First-principles data

When a 2D slab of monoclinic As$_{2}$O$_{3}$ [P2$_{1}$] (1 monolayer) is calculated with r2SCAN+D3(BJ)-ATM, the formation energy from the elements is -1.22 eV per atom.
When monoclinic BiScSr$_{2}$O$_{6}$ [P2$_{1}$/c] is calculated with SCAN+rVV10 (remark: doubtful: it includes the strain energy of another functional's geometry), the formation energy from the elements is -2.74 eV per atom.
We ran r2SCAN meta-GGA on BaSi [Pnma] (remark: doubtful: it includes the strain energy of another functional's geometry) and found that its formation energy from the elements is -0.49 eV per atom. In experiments on BaSi (Cmcm), the formation enthalpy is -100 kJ/mol (give or take 0.03, by Knudsen effusion).
When trigonal In$_{6}$PtSr$_{2}$ [P$\bar{3}$m1] is calculated with DFT (PBEsol), the formation energy from the elements is -0.45 eV per atom.